{"formula": "Si2HCl5", "sg": "P21/c", "xc": "PET-MAD-S 1.6+D3(BJ) (machine-learned potential)", "lowest optical phonon at the zone centre (negative if imaginary) [cm⁻¹]": 21.64}
{"formula": "Fe2Pd8Pt", "sg": "C2/m", "xc": "DFT-r2SCAN", "net magnetic moment [μB/atom]": 0.88}
{"formula": "Ag2CuAl2", "sg": "I4/mmm", "xc": "DFT-HSE06", "lowest optical phonon at the zone centre (negative if imaginary) [cm⁻¹]": 86.08}
{"formula": "Ca2Ti2SnO8", "sg": "C2/m", "case": "-1.5% uniaxial strain along [001]", "xc": "DFT-PBEsol", "volume [Å³/atom]": 12.7}
{"formula": "Sr2Ag2SeTeF2", "sg": "Cm", "xc": "SevenNet-0 (machine-learned potential)", "shear modulus (Hill average) [GPa]": 15.58, "Young's modulus (Hill average) [GPa]": 42.14, "highest zone-centre vibration of the computed cell [cm⁻¹]": 270.6, "energy relative to the P4mm order [meV/atom]": 3.151, "Poisson's ratio (Hill average)": 0.352, "longitudinal speed of sound in a polycrystal [km/s]": 3.377}
{"formula": "ZnTaNi2", "sg": "P4/mmm", "xc": "DFT-PBEsol", "lowest optical phonon at the zone centre (negative if imaginary) [cm⁻¹]": 130.2}
{"formula": "Ge2SnO4", "sg": "C2/m", "xc": "HSE06+BSE", "refractive index at 589 nm with excitons": 2.644}
{"formula": "Si4CGe3", "sg": "P3m1", "xc": "DFT-r2SCAN", "calculated band gap [eV]": 0.00}
{"formula": "MgBeMn2Te4", "sg": "Cm", "case": "+3% uniaxial strain along [010]", "xc": "r2SCAN50", "calculated band gap [eV]": 4.90}
{"formula": "W5Co", "sg": "Cmmm", "case": "-0.75% uniaxial strain along [100]", "xc": "EAM (force field)", "energy relative to the unstrained cell [meV/atom]": 0.934, "uniaxial stress, positive in tension [GPa]": -2.592}
{"formula": "TiWN", "sg": "P4/nmm", "xc": "DFT-PBEsol", "volume [Å³/atom]": 11.7}
{"formula": "Zr5In2C3", "sg": "R-3m", "xc": "PET-OMAD-S (machine-learned potential)", "lowest optical phonon at the zone centre (negative if imaginary) [cm⁻¹]": 51.40}
{"formula": "Ta2Sn", "sg": "P6_3/mmc", "xc": "SevenNet-0 (machine-learned potential)", "shear modulus (Hill average) [GPa]": 21.27, "Young's modulus (Hill average) [GPa]": 61.27, "elastic constant C11 [GPa]": 210.9, "elastic constant C12 [GPa]": 173.4, "elastic constant C13 [GPa]": 114.7, "elastic constant C33 [GPa]": 321.0}
{"formula": "Pt5TiGe3", "sg": "Amm2", "xc": "DFT-r2SCAN", "density [g/cm³]": 14.31, "mean distance to the nearest neighbour [Å]": 2.554, "lattice constant a [Å]": 3.381, "lattice constant b [Å]": 12.34, "lattice constant c [Å]": 6.904, "mean distance from the Ti site to its 12 nearest neighbours [Å]": 2.797}
{"formula": "TiTa2SnC4", "sg": "R3m", "xc": "MS-B86bl", "remark": "doubtful: it includes the strain energy of another functional's geometry", "formation energy [eV/atom]": -0.13}
{"formula": "skutterudite LaOs4As12", "case": "-1.6% uniaxial strain along [111]", "xc": "DFT-PBEsol", "density of states within about 0.4 eV of the Fermi level [states/eV per atom]": 0.554, "energy relative to the unstrained cell [meV/atom]": 2.855, "uniaxial stress, positive in tension [GPa]": -3.145}
{"formula": "MAX-phase V2GaC", "case": "+2% biaxial strain in the (0001) plane", "xc": "DFT-PBEsol", "density of states within about 0.2 eV of the Fermi level [states/eV per atom]": 0.558, "energy relative to the unstrained cell [meV/atom]": 9.532, "mean in-plane stress, positive in tension [GPa]": 6.491}
{"formula": "Cr2MoZn12", "sg": "I4/m", "xc": "DFT (LDA)", "density of states within about 0.4 eV of the Fermi level [states/eV per atom]": 0.520, "spin polarisation near the Fermi level [%]": -11.97, "largest spin moment on one atom [μB]": 3.193}
{"formula": "alpha-HgS", "case": "-1.5% biaxial strain in the (11-20) plane", "xc": "r2SCAN+D3(BJ)", "volume [Å³/atom]": 23.7, "lab value": "unstrained HgS (P3221): volume = 23.55 Å³/atom (diffraction)"}
{"formula": "V2MoS4Se2", "sg": "P3m1", "xc": "PBEsol+DMFT", "largest lasting moment of a d shell in the paramagnet [μB]": 0.504, "largest instantaneous moment of a d shell [μB]": 1.818, "mass enhancement of the quasiparticles": 1.476}
{"formula": "Pb2HgS3", "sg": "Immm", "xc": "PET-OMat-S (machine-learned potential)", "formation energy [eV/atom]": -0.33}
{"formula": "BeAg2SnTe3S", "sg": "P1", "xc": "rSCAN", "volume [Å³/atom]": 27.8}
{"formula": "WSe2", "sg": "P-6m2", "case": "-1.5% biaxial strain in the (0001) plane", "xc": "HSE06+D3", "strain normal to the (0001) plane [%]": 0.513}
{"formula": "Nb2AlC MAX phase", "xc": "PET-OMat-S (machine-learned potential)", "volume [Å³/atom]": 14.8}
{"formula": "RbCr5S8", "sg": "C2/m", "case": "+0.5% biaxial strain in the (001) plane", "xc": "mTASK", "net magnetic moment [μB/atom]": 1.07}
{"formula": "TaMo", "sg": "C2/m", "xc": "DFT-PBEsol", "volume [Å³/atom]": 16.4}
{"formula": "ZnCoC4N4Se4", "sg": "I-4", "xc": "DFT-HSE06", "remark": "doubtful: it includes the strain energy of another functional's geometry", "formation energy [eV/atom]": 0.12}
{"formula": "rock-salt ScN", "sg": "Fm-3m", "case": "+1% biaxial strain in the (001) plane, other dimensions held", "xc": "DFT-r2SCAN", "mean distance to the nearest neighbour [Å]": 2.255, "shortest distance from N to its first shell of neighbours [Å]": 2.255, "longest distance from N to its first shell of neighbours [Å]": 2.278}
{"formula": "Cu2SiS4", "sg": "I-42m", "xc": "SOGGA", "volume [Å³/atom]": 17.8}
{"formula": "CsPbSb", "sg": "P6_3mc", "xc": "MACE-MPA-0 (machine-learned potential)", "formation energy [eV/atom]": -0.32}
{"formula": "NbMoSiC3", "sg": "P3m1", "case": "P3m1 order with 14% unlike pairs", "xc": "DFT-PBEsol", "density of states within about 0.4 eV of the Fermi level [states/eV per atom]": 0.358}
{"formula": "Y4IrO3", "sg": "Cmmm", "xc": "SevenNet-0 (machine-learned potential)", "formation energy [eV/atom]": -2.18}